First-principles data

Compound, Symmetry, System, Method, Remark, Result, lab value
BaAl2O4, P6322, -1.2% biaxial strain in the (0001) plane, optPBE-vdW, -, E_strain 2.797 meV per atom; avg. in-plane stress (+ = tension) -2.247 GPa, -
ZnPb5SeTe5, "P3m1, trigonal", -, GFN1-xTB (tight binding), without LO-TO splitting, highest-frequency Γ mode without LO–TO splitting 172 1/cm, -
GaInHf4, "Cmmm, orthorhombic", +1.2% [010] uniaxial strain, r2SCAN, -, cell volume per atom 20.8 Å³/atom, -
MnMgF6, "P312, trigonal", -, PBEsol, -, polycrystalline transverse sound velocity 3.305 km s⁻¹; Debye temperature (elastic) 490.2 K, -
Fe2I5Br, "Cm, monoclinic", -, r2SCAN, doubtful, hole conductivity effective mass (directional harmonic mean) 0.620 mₑ, -
Mo3Co2Ni, P-6m2, on the lattice of Mo3Ru2Ni, PET-OMat-S (machine-learned potential), -, elastic modulus C11 199.2 GPa; elastic modulus C12 203.3 GPa; elastic modulus C13 106.1 GPa; elastic modulus C33 215.1 GPa; elastic modulus C44 58.63 GPa, -
MgCd3Se3Te, P3m1, -, PBEsol, doubtful: the gap is so narrow that the bands may be inverted, hole conductivity effective mass (directional harmonic mean) 0.199 mₑ, -
NiPtZr3Hf3, "R3, rhombohedral", -, PBEsol, -, cell volume per atom 18.9 Å³/atom, -
Rb2O8IBr, I-4m2, -, MACE-MPA-0+D3(BJ) (machine-learned potential), -, ΔEf -0.84 eV per atom, -
Co4MoNb5, "P4/mmm, tetragonal", -1.5% equibiaxial strain in (001), PBEsol, -, cell volume per atom 14.0 Å³/atom, -
MnMoAs, "P42/mmc, tetragonal", -, r²SCAN+rVV10, -, cell volume per atom 14.9 Å³/atom, -
Ga6ScMg, "P4/mmm, tetragonal", -, LAK, -, calculated band gap Eg 0.00 eV, -
ZnHgSe2, "Cm, monoclinic", "ordering with Pm symmetry, 50% of pairs unlike", PBEsol, -, cell volume per atom 25.6 Å³/atom, -
nickel disilicide, "C2/m, monoclinic", -, r2SCAN, -, cell volume per atom 13.0 Å³/atom, NiSi2 (Fm-3m): volume 13.17 Å³/atom (diffraction)
NiAuRb2F6, "Fm-3m, cubic", -, r2SCAN, -, cell volume per atom 15.3 Å³/atom, -
Mo2NbSe2Te4, "P3m1, trigonal", -, rev-vdW-DF2, -, ΔEf -0.45 eV per atom, -